With r²SCAN, we obtain for IrHoGe2 (Immm) a cell volume per atom of 18.7 Å^3/atom. In the lab, it shows a volume of 18.65 Å³/atom (diffraction).
Calculations on Li2O2 (dilithium peroxide) (Pnma) with r²SCAN yield a cell volume per atom of 8.1 Å^3/atom. In experiments on Li2O2 (P63/mmc), the volume is 8.37 Å³/atom (diffraction).
With r²SCAN, we obtain for CdEr2S4 spinel a cell volume per atom of 24.8 Å^3/atom. Measurements on CdEr2S4 (Fd-3m) find a volume of 24.42 Å³/atom (diffraction).
Calculations on ordered Mg0.75Hg0.25Se (Pmn21) with r²SCAN+rVV10 yield a cell volume per atom of 26.8 Å^3/atom.
With r²SCAN, we obtain for stillwellite-type PrGeBO5 (P31) a cell volume per atom of 12.0 Å^3/atom.
With r²SCAN, we obtain for Be3Al2Si6O18 (beryllium aluminium silicate) (P6/mcc) a cell volume per atom of 11.7 Å^3/atom. Experiment gives it a volume of 11.64 Å³/atom (diffraction).
Calculations on CrAgF6 (P-1) with r²SCAN+U yield a cell volume per atom of 12.9 Å^3/atom.
With r²SCAN+rVV10, we obtain for BiBr3 (C2/m) a cell volume per atom of 35.3 Å^3/atom. When BiBr3 (C2/m) is measured, the volume is 36.37 Å³/atom (diffraction).
With r²SCAN, we obtain for La2CuGaS5 (Cmc21) a cell volume per atom of 21.7 Å^3/atom.
With r²SCAN, we obtain for Cu2PbO2 (C2/c) a cell volume per atom of 15.0 Å^3/atom. Experiment gives it a volume of 15.08 Å³/atom (diffraction).
Calculations on SnMnAgS4 (Imma) with r²SCAN yield a cell volume per atom of 21.0 Å^3/atom.
Calculations on BaBr2F8 (barium tetrafluoridobromate(III)) (I-4) with r²SCAN yield a cell volume per atom of 17.1 Å^3/atom.
With r²SCAN, we obtain for SmRbO2 (R-3m) a cell volume per atom of 18.2 Å^3/atom. In the lab, it shows a volume of 18.23 Å³/atom (diffraction).
With r²SCAN+U, we obtain for olivine nickel(III) phosphate a cell volume per atom of 10.5 Å^3/atom.
Calculations on Na3NpO6H2 (Fdd2) with r²SCAN yield a cell volume per atom of 12.7 Å^3/atom. Experimentally, it has a volume of 12.71 Å³/atom (100 K, diffraction).
Calculations on Ba(N3)Cl (P21/m) with r²SCAN yield a cell volume per atom of 19.4 Å^3/atom.
Calculations on ZrW2O8 (Pmn21) with r²SCAN yield a cell volume per atom of 18.1 Å^3/atom. In experiments on ZrW2O8 (P213), the volume is 17.44 Å³/atom (diffraction).
With r²SCAN+rVV10, we obtain for CsSmCdSe3 (Cmcm) a cell volume per atom of 31.8 Å^3/atom. Experimentally, CsSmCdSe3 (Cmcm) has a volume of 31.66 Å³/atom (153 K, diffraction).
With r²SCAN+rVV10, we obtain for CuCN2 (copper(II) carbodiimide) (Cmcm) a cell volume per atom of 10.6 Å^3/atom. In experiments on it, the volume is 10.86 Å³/atom (diffraction).
With r²SCAN, we obtain for NiMoP2 (P63/mmc) a cell volume per atom of 13.4 Å^3/atom.
With r²SCAN+U, we obtain for TiFeLaCaO6 (Pc) a cell volume per atom of 11.8 Å^3/atom.
Calculations on Cd2Os2O7 (cadmium osmate) (Fd-3m) with r²SCAN yield a cell volume per atom of 12.1 Å^3/atom.
With r²SCAN, we obtain for Rh2SrP2 (I4/mmm) a cell volume per atom of 18.4 Å^3/atom.
Calculations on ScI3 (R-3) with r²SCAN+rVV10 yield a cell volume per atom of 37.9 Å^3/atom.
With r²SCAN+U, we obtain for RuMnSr4O8 (Cmmm) a cell volume per atom of 13.7 Å^3/atom.
With r²SCAN+rVV10, we obtain for BiGeTe3 (C2/m) a cell volume per atom of 32.1 Å^3/atom.
With r²SCAN, we obtain for AgScSe2O8 (C2/m) a cell volume per atom of 14.7 Å^3/atom.
With r²SCAN, we obtain for AgInS2 (AIS) (R-3m) a cell volume per atom of 19.9 Å^3/atom. Measurements on it find a volume of 19.76 Å³/atom (diffraction).
Calculations on Er3CuSiS7 (P63) with r²SCAN yield a cell volume per atom of 19.6 Å^3/atom.
With r²SCAN, we obtain for Ag2K2GeS4 (Fddd) a cell volume per atom of 25.0 Å^3/atom. In the lab, Ag2K2GeS4 (C2/c) shows a volume of 24.66 Å³/atom (diffraction).
With r²SCAN+rVV10, we obtain for CIPS (copper indium thiophosphate) (Cc) a cell volume per atom of 21.1 Å^3/atom.
Calculations on suzukiite (VBaSi2O7) with r²SCAN+U yield a cell volume per atom of 13.2 Å^3/atom.